{"formula": "MgZnO2", "sg": "P3m1", "xc": "DFT-PBEsol", "remark": "without LO-TO splitting", "highest Γ-point phonon frequency [cm^-1]": 535}
{"formula": "scandium aluminate", "case": "two-dimensional crystal", "xc": "DFT-PBEsol", "remark": "without LO-TO splitting", "highest Γ-point phonon frequency [cm^-1]": 800}
{"formula": "2H delafossite copper gallium oxide", "measured": "CuGaO2 (rhombohedral delafossite, R-3m): highest zone-centre phonon 729 cm⁻¹ (Raman spectroscopy)", "xc": "DFT-PBEsol", "remark": "without LO-TO splitting", "highest Γ-point phonon frequency [cm^-1]": 749}
{"formula": "AgCuCl2", "sg": "P3m1", "case": "+3.6% biaxial strain in the (0001) plane", "xc": "GFN1-xTB (tight binding)", "remark": "without LO-TO splitting", "highest Γ-point phonon frequency [cm^-1]": 250}
{"formula": "InScN2", "sg": "P3m1", "xc": "PET-OMat-S (machine-learned potential)", "remark": "without LO-TO splitting", "highest Γ-point phonon frequency [cm^-1]": 556}
{"formula": "lanthanum tantalate", "sg": "P2/c", "case": "+1% uniaxial strain along [001]", "measured": "unstrained LaTaO4 (P21/c): highest zone-centre phonon 832 cm⁻¹ (polycrystal, 97.5% dense, infrared reflectivity fit)", "xc": "DFT-r2SCAN", "remark": "without LO-TO splitting", "highest Γ-point phonon frequency [cm^-1]": 793}
{"formula": "K2Te", "sg": "Fm-3m", "xc": "DFT-PBE", "remark": "without LO-TO splitting", "highest Γ-point phonon frequency [cm^-1]": 108}
{"formula": "Th2Cu", "sg": "I4/mcm", "xc": "DFT-PBEsol", "remark": "without LO-TO splitting", "highest Γ-point phonon frequency [cm^-1]": 146}
{"formula": "delta-AuSn", "case": "+2% uniaxial strain along [11-20]", "xc": "DFT-r2SCAN", "remark": "without LO-TO splitting", "highest Γ-point phonon frequency [cm^-1]": 155}
{"formula": "Ag2CuIn", "sg": "Pmm2", "xc": "SevenNet-l3i5 (machine-learned potential)", "remark": "without LO-TO splitting", "highest Γ-point phonon frequency [cm^-1]": 160}
{"formula": "TiAl3O6", "sg": "R3", "xc": "MACE-MPA-0 (machine-learned potential)", "remark": "without LO-TO splitting", "highest Γ-point phonon frequency [cm^-1]": 688}
{"formula": "WTe2", "case": "sheet", "xc": "PET-OMAD-S (machine-learned potential)", "remark": "without LO-TO splitting", "highest Γ-point phonon frequency [cm^-1]": 244}
{"formula": "Nb2S5", "sg": "C2", "xc": "MACE-MPA-0 (machine-learned potential)", "remark": "without LO-TO splitting", "highest Γ-point phonon frequency [cm^-1]": 394}
{"formula": "gallium", "sg": "Cmce", "case": "-2.4% biaxial strain in the (001) plane", "measured": "unstrained Ga (Cmce): highest zone-centre phonon 246 cm⁻¹ (Raman scattering)", "xc": "RPBE", "remark": "without LO-TO splitting", "highest Γ-point phonon frequency [cm^-1]": 223}
{"formula": "SbBN2", "sg": "P-6m2", "xc": "rVV10", "remark": "without LO-TO splitting", "highest Γ-point phonon frequency [cm^-1]": 690}
{"formula": "ZrO2", "sg": "Pca21", "case": "+0.5% biaxial strain in the (001) plane", "measured": "unstrained ZrO2 (monoclinic, P21/c): highest zone-centre phonon 753 cm⁻¹ (powder, Raman spectroscopy)", "xc": "PET-OMAD-S (machine-learned potential)", "remark": "without LO-TO splitting", "highest Γ-point phonon frequency [cm^-1]": 692}
{"formula": "SiGe", "sg": "P-6m2", "case": "+2.4% biaxial strain in the (10-10) plane, other dimensions held", "measured": "Si0.5Ge0.5 (diamond-type random alloy, Fd-3m): highest zone-centre phonon 490 cm⁻¹ (film, 300 K, Raman scattering)", "xc": "DFT-PBE", "remark": "without LO-TO splitting", "highest Γ-point phonon frequency [cm^-1]": 450}
{"formula": "antifluorite magnesium plumbide", "xc": "PET-OMat-S (machine-learned potential)", "remark": "without LO-TO splitting", "highest Γ-point phonon frequency [cm^-1]": 194}
{"formula": "CsYO2", "sg": "P4mm", "xc": "MACE-MPA-0 (machine-learned potential)", "remark": "without LO-TO splitting", "highest Γ-point phonon frequency [cm^-1]": 356}
{"formula": "Ge3Si", "sg": "P3m1", "case": "+1.5% biaxial strain in the (0001) plane, other dimensions held", "xc": "PET-OMat-S (machine-learned potential)", "remark": "without LO-TO splitting", "highest Γ-point phonon frequency [cm^-1]": 373}
{"formula": "marcasite-type ruthenium diphosphide", "sg": "Pnnm", "case": "+3% uniaxial strain along [100]", "xc": "DFT-PBEsol", "remark": "without LO-TO splitting", "highest Γ-point phonon frequency [cm^-1]": 499}
{"formula": "LiGaTi2O6", "sg": "P4/mmm", "xc": "SevenNet-0 (machine-learned potential)", "remark": "without LO-TO splitting", "highest Γ-point phonon frequency [cm^-1]": 783}
{"formula": "TaNbN2", "sg": "P-6m2", "xc": "PET-OMAD-S (machine-learned potential)", "remark": "without LO-TO splitting", "highest Γ-point phonon frequency [cm^-1]": 664}
{"formula": "WMoS4", "sg": "P-6m2", "case": "+1.5% uniaxial strain along [0001], other dimensions held", "xc": "rev-vdW-DF2", "remark": "without LO-TO splitting", "highest Γ-point phonon frequency [cm^-1]": 459}
{"formula": "Al3InP4", "sg": "P-43m", "case": "+1% uniaxial strain along [001]", "xc": "DFT-PBEsol", "remark": "without LO-TO splitting", "highest Γ-point phonon frequency [cm^-1]": 423}
{"formula": "GeSSe", "sg": "Imma", "xc": "PET-OMat-S (machine-learned potential)", "remark": "without LO-TO splitting", "highest Γ-point phonon frequency [cm^-1]": 320}
{"formula": "TiIn", "sg": "P4/mmm", "xc": "DFT-PBEsol", "remark": "without LO-TO splitting", "highest Γ-point phonon frequency [cm^-1]": 240}
{"formula": "MoCo2Ni", "sg": "Pmm2", "xc": "PET-OMat-S (machine-learned potential)", "remark": "without LO-TO splitting", "highest Γ-point phonon frequency [cm^-1]": 253}
{"formula": "BaPbPI", "sg": "Pmm2", "xc": "AM05", "remark": "without LO-TO splitting", "highest Γ-point phonon frequency [cm^-1]": 259}
{"formula": "RbN2", "sg": "I4/mmm", "case": "+0.75% biaxial strain in the (100) plane", "xc": "DFT-r2SCAN", "remark": "without LO-TO splitting", "highest Γ-point phonon frequency [cm^-1]": 1999}
{"formula": "KBiZr2O6", "sg": "Amm2", "xc": "SevenNet-l3i5+D3(BJ) (machine-learned potential)", "remark": "without LO-TO splitting", "highest Γ-point phonon frequency [cm^-1]": 742}
{"formula": "WNbC", "sg": "P3m1", "xc": "PET-OMat-S (machine-learned potential)", "remark": "without LO-TO splitting", "highest Γ-point phonon frequency [cm^-1]": 643}